Cs4CdIn2Si20 (P42/mmc) | HSE06 hybrid DFT | ΔEf: -0.03 eV per atom
ScSbSe (P4/nmm) | r2SCAN meta-GGA | ΔEf: -1.24 eV per atom
Hf12Ti8Be2Ga5Sb9 (P-62m) | DFT (PBEsol) | ΔEf: -0.59 eV per atom
Sc3Se4 (C2/m) | r2SCAN+rVV10 | ΔEf: -1.98 eV per atom
TaWO3F3 (R3m) | r2SCAN meta-GGA | ΔEf: -2.82 eV per atom
Ti2N (R-3m) | r2SCAN+D3 | ΔEf: -1.43 eV per atom [observed: Ti2N (P42/mnm): formation enthalpy -397.4 kJ/mol (handbook value quoted as experimental)]
CuZnVO4 (R-3) | r2SCAN+U | ΔEf: -1.79 eV per atom
Hg2In4Pb3 (P-3m1) | r2SCAN meta-GGA | ΔEf: 0.01 eV per atom
LiSc3Au4 (Im-3m) | DFT (PBEsol) | ΔEf: -0.74 eV per atom
TaRuBi (F-43m) | r2SCAN+rVV10 | ΔEf: -0.06 eV per atom
Ir4Ge3Sb6Te3 (R-3) | r2SCAN meta-GGA | ΔEf: -0.39 eV per atom
MgV2N3 (P63/mmc) | r2SCAN meta-GGA | ΔEf: -1.20 eV per atom
Gd2MnAl3 (P63/mmc) | r2SCAN meta-GGA | ΔEf: -0.50 eV per atom
Tl4HgNb2O8 (C2/m) | HSE06 hybrid DFT | ΔEf: -1.57 eV per atom
ZnPt2O5 (C2/m) | HSE06 hybrid DFT | ΔEf: -0.72 eV per atom
Os3O8 (Cmmm) | r2SCAN+rVV10 | ΔEf: -1.03 eV per atom